{"formula": "PbCd2V2O8", "sg": "R-3m", "xc": "PBE+U", "magnetic moment [μB per atom]": 0.00}
{"formula": "zinc-blende ZnSe", "sg": "#216", "xc": "DFT-PBE", "volume [Å³ per atom]": 23.6, "experiment": "volume = 22.55 Å³/atom (diffraction)"}
{"formula": "LiNiOS", "sg": "#160", "case": "under 4 GPa pressure", "xc": "DFT-PBEsol", "density of states within about 0.2 eV of the Fermi level [states/eV per atom]": 0.551, "mean Fermi velocity [10⁵ m/s]": 2.844}
{"formula": "Cr₂OTeI₂", "sg": "#25", "xc": "TPSS", "remark": "doubtful: it includes the strain energy of another functional's geometry", "formation energy [eV per atom]": -0.44}
{"formula": "Ti2NbTa2C5", "sg": "R3m", "case": "at 4.5 GPa", "xc": "PET-OMat-S (machine-learned potential)", "volume [Å³ per atom]": 10.7}
{"formula": "rock-salt YAs", "sg": "Fm-3m", "case": "at 1.5 GPa", "xc": "DFT-PBE", "lattice constant a [Å]": 5.784, "density [g/cm³]": 5.622, "mean distance to the nearest neighbour [Å]": 2.892, "shortest distance from As to its first shell of neighbours [Å]": 2.892, "longest distance from As to its first shell of neighbours [Å]": 2.892, "change in volume [%]": -1.867, "experiment": "YAs (NaCl type, Fm-3m) at ambient pressure: a = 5.786 Å; YAs (cubic, Fm-3m) at ambient pressure: density = 5.59 g/cm³"}
{"formula": "V₃Fe₃Sn₂", "sg": "#187", "xc": "DFT-PBE", "density of states within about 0.2 eV of the Fermi level [states/eV per atom]": 0.825, "spin polarisation near the Fermi level [%]": 11.75, "largest spin moment on one atom [μB]": 2.024}
{"formula": "Mn₂ZnTe₃", "sg": "#164", "case": "uniaxial [0001] strain of -1.5%, laterally clamped", "xc": "DFT-PBE", "magnetic moment [μB per atom]": 1.37}